Computed values

r²SCAN+rVV10 run on orthorhombic WCrO4 in Cmmm, Sb on the W site (SbW), 1 in 4 (remark: not the ground state; doubtful: the cells may differ in a second way, such as a distortion that only some of them made, so their differences needn't come from the stated change) finished: density of states within about 0.4 eV of the Fermi level = 0.119 states/eV per atom, spin polarisation near the Fermi level = 46.70 %, net spin moment of the cell = 13 μB
MACE-MPA-0 (machine-learned potential) run on monoclinic Zn2Ge2SbAs3 in C2 finished: volume = 24.8 Å³ per atom
DFT-r2SCAN run on tetragonal Ta4N5 in I4/m, B on the N site (BN) (5-fold site), 1 in 20 finished: lattice constant a = 6.891 Å, lattice constant c = 4.271 Å, mean distance from the doped site to its 5 nearest neighbours = 2.170 Å, change in volume per atom = 0.892 %
SevenNet-l3i5 (machine-learned potential) run on tetragonal CaCo2BP in I4mm finished: bulk modulus = 84 GPa
r²SCAN-L run on orthorhombic Ru5Si3 in Pbam, Co on the Ru site (CoRu) (next to 7 Ru and 6 Si), 1 in 20 (remark: doubtful: it includes the strain energy of another functional's geometry) finished: substitution energy = -0.10 eV
DFT-HSE06 run on hexagonal TaGe2 in P6222 finished: density of states within about 0.4 eV of the Fermi level = 0.267 states/eV per atom
DFT-HSE06 run on WPt3 in Pmmn, (100) surface, 4.5 Å film finished: calculated band gap = 0.00 eV
r²SCAN+rVV10 run on triclinic CuWO4 in P-1 (remark: not the ground state) finished: largest spin moment on one atom = 0.707 μB [lab value: ordered moment 0.67 μB (for Cu)]
DFT-r2SCAN run on monoclinic Fe2Pd8Sb (001) in C2/m, 11.8 Å film finished: work function = 4.43 eV
DFT-r2SCAN run on cubic H4NF in P-43m finished: volume = 5.7 Å³ per atom [lab value: H4NF (P63mc): volume 10.17 Å³/atom (diffraction)]
DFT-HSE06 run on tetragonal Ti4Nb4Rh in I4/mmm, vanadium on the Nb site, 1 in 12 finished: substitution energy = 0.05 eV
SOGGA run on monoclinic Au3Ag2In2 (110) in C2/m, 7.6 Å film finished: work function = 4.31 eV
DFT-PBEsol run on InGaSSe in Pmn21 finished: bulk modulus = 32 GPa
DFT-r2SCAN run on Gd2Au2Sn in P4/mbm, (100) surface, 3.9 Å film finished: net magnetic moment = 2.97 μB per atom
DFT-PBEsol run on tetragonal PdNiGe in P4/nmm, Cd on the Ni site (CdNi), 1 in 8 finished: density of states within about 0.4 eV of the Fermi level = 0.377 states/eV per atom
DFT-PBEsol run on Ca3W2N6 in I4/mmm finished: lowest optical phonon at the zone centre (negative if imaginary) = 70.00 cm⁻¹